First-principles data

Calculations on Se₃Te₅VW₃ (P3m1, trigonal) with r²SCAN yield a magnetic moment per atom of 0.08 μB per atom.
With HSE, we obtain for Ag₈In₃Sn (R3m, rhombohedral) (uniaxially strained by +1% along [0001]) a theoretical E_g of 0.00 eV.
Calculations on TlV₅ (Cmmm, orthorhombic) with GGA-PBEsol yield a θ_D^el of 404.1 K.
Calculations on AuF₆Ru (R3̄, rhombohedral) with GGA-PBEsol yield a highest spin moment of any atom of 1.846 Bohr magnetons.
Calculations on K₈Li₃NaSb₄ (Imm2, orthorhombic) with GW (G₀W₀@r2SCAN) yield a theoretical smallest valence-to-conduction band gap at the same k-point of 1.383 eV.
Calculations on Cu₂HgS₃SeSn (Cm, monoclinic) with PET-OMAD-S (machine-learned potential) yield a frequency of the lowest Γ-point optical mode (negative values denote imaginary frequencies) of 39.60 cm-1.
Calculations on CuFe₃Pt₁₂ (P4/mmm, tetragonal) with r2SCAN+rVV10 (remark: not the ground state) yield an average volume per atom of 14.4 Å³/atom.
Calculations on InGaZnO4 (R3m) (+3% shear strain between [11-20] and [1-100]) with GGA-PBEsol yield a theoretical E_g of 1.10 eV. Measurements on unstrained InGaZnO4 (R-3m) find a band gap of 3.27 eV (powder, optical gap).
Calculations on BeCaHSb (P3m1, trigonal) with r²SCAN yield an average volume per atom of 17.4 Å³/atom.
Calculations on LiLuNiPb (F4̄3m, cubic) with HSE yield an average volume per atom of 17.4 Å³/atom.
With r²SCAN, we obtain for MnRuSc₄ (Pmmn, orthorhombic) (with the lattice vectors of Ti₄MnRu) a near-Fermi-level density of states (DOS, window half-width ≈ 0.4 eV) of 0.891 states/eV per atom, a degree of spin polarisation around E_F of -30.32 % and a highest spin moment of any atom of 2.831 Bohr magnetons.
With SCAN+rVV10, we obtain for GaInMgSe₄ (R3m, rhombohedral) (remark: doubtful: the gap is so narrow that the bands may be inverted) a m_h* (harmonic average over directions) of 0.344 m0.
Calculations on LuNi3Si2 (P6/mmm) with BEEF-vdW yield a formation energy per atom of -0.67 eV per atom.
Calculations on Ca₂CN₂H₂ (P3̄m1, trigonal) (with the lattice vectors of Sr₂CN₂H₂) with AM05 yield a m_e* of 0.82 m0.
Calculations on BBaGaO₄ (Pnma, orthorhombic) with PBEsol+D3(BJ) yield a theoretical E_g of 3.69 eV.
With r2SCAN+rVV10, we obtain for C15H10O2 (P-1) (at 1.5 GPa) a theoretical smallest valence-to-conduction band gap at the same k-point of 1.834 eV.
With r2SCAN+SOC, we obtain for NbSbTi (P4/nmm, tetragonal) an average volume per atom of 18.7 Å³/atom.
With rev-vdW-DF2, we obtain for Bi2SnGeSb2Te8 (Pm) (remark: doubtful: the gap is so narrow that the bands may be inverted) a m_h* (harmonic average over directions) of 0.065 m0.
Calculations on CeOPPt (P4/nmm, tetragonal) with mBEEF yield a near-Fermi-level density of states (DOS, window half-width ≈ 0.2 eV) of 1.215 states/eV per atom.
With GGA-PBEsol, we obtain for Ca2CdZnSe4 (Fmm2) a threshold energy for strong absorption (10 per micrometer) of 2.829 eV, a reflectivity R(λ = 589 nm) of 21.59 %, a 589 nm refractive index of 2.717, an extinction coefficient at 589 nm of 0.211, a 193 nm refractive index of 1.699 and an extinction coefficient at 193 nm of 1.630.
Calculations on YHf2NbO8 (I-4m2) with RS-DDH yield a theoretical E_g of 4.62 eV.
With MEAM (force field), we obtain for Fe₁₅Mn (Pm3̄m, cubic) an average volume per atom of 11.8 Å³/atom.
Calculations on FeSbZr (P6₃mc, hexagonal) with r²SCAN yield a magnetic moment per atom of 0.54 μB per atom.
With GGA-PBEsol, we obtain for CoMn₂Ni₂Pt (P4mm, tetragonal) a calculated density of 11.22 g/cc, an average nearest-neighbor distance of 2.443 Å, a lattice constant a of 2.886 Å, a cell length c of 8.554 Å and an average Mn-site bond length (12 nearest neighbors) of 2.580 Å.
With rev-vdW-DF2, we obtain for Sb₄Se₃ (R3̄m, rhombohedral) (-3% equibiaxial strain in (0001)) a lattice constant a of 4.041 Å, a cell length c of 41.07 Å, a calculated density of 6.207 g/cc, an average nearest-neighbor distance of 2.859 Å, a shortest Sb–neighbor distance in the first coordination shell of 2.819 Å and a longest Sb–neighbour distance in the first coordination sphere of 2.994 Å.
With PET-OMat-S (machine-learned potential), we obtain for HfTe₄V₂ (C2/m, monoclinic) (remark: not the ground state) a B_0 of 47 GPa.
Calculations on Ga₈P₇Sb (I4̄2m, tetragonal) (+1.6% biaxial strain in (001), no Poisson relaxation) with TPSS yield a theoretical E_g of 1.16 eV.
With LDA, we obtain for C₈H₁₀ (Pbca, orthorhombic) (remark: without LO-TO splitting) a highest phonon wavenumber at q = 0 (without LO–TO splitting) of 3350 cm-1.
With r2SCAN+D3(BJ), we obtain for AsOF (P21/c) an average volume per atom of 15.8 Å³/atom.
Calculations on As₂Bi₂Hf₃Ti (P3̄m1, trigonal) (P3̄m1 configuration, 50% heteroatomic pairs) with WC (remark: doubtful: it includes the strain energy of another functional's geometry) yield an energy relative to the P3m1 ordering of 0.063 meV/atom.
With r2SCAN+D3(BJ), we obtain for S₂Se₂Te₂Zr₃ (P3̄m1, trigonal) a near-Fermi-level density of states (DOS, window half-width ≈ 0.2 eV) of 0.137 states/eV per atom.
With optB88-vdW, we obtain for Co₅Ir₂Pt₃ (P3m1, trigonal) (+2.25% equibiaxial strain in (0001)) a magnetic moment per atom of 0.92 μB per atom.